Simulation summary

According to HSE06@PBE, LiInO2 in R-3m has a calculated smallest direct gap of 3.761 eV. According to rev-vdW-DF2, trigonal CdGe$_{2}$I$_{6}$ in P$\bar{3}$m1, trigonal has a volume of 36 Å³/atom. At the PET-OMat-S (machine-learned potential) level, trigonal ordered Sn$_{0.75}$Si$_{0.25}$ in P3m1, trigonal (-2.25% uniaxial strain along [0001]) shows an energy relative to the unstrained cell of 4.183 meV/atom and a uniaxial stress, positive in tension of -1.885 GPa. At the r²SCAN level, fluorite-type Al$_{2}$Cu in Fm$\bar{3}$m, cubic shows a volume of 16 Å³/atom. As measured, Al2Cu (I4/mcm) has a volume of 14.96 Å³/atom (diffraction).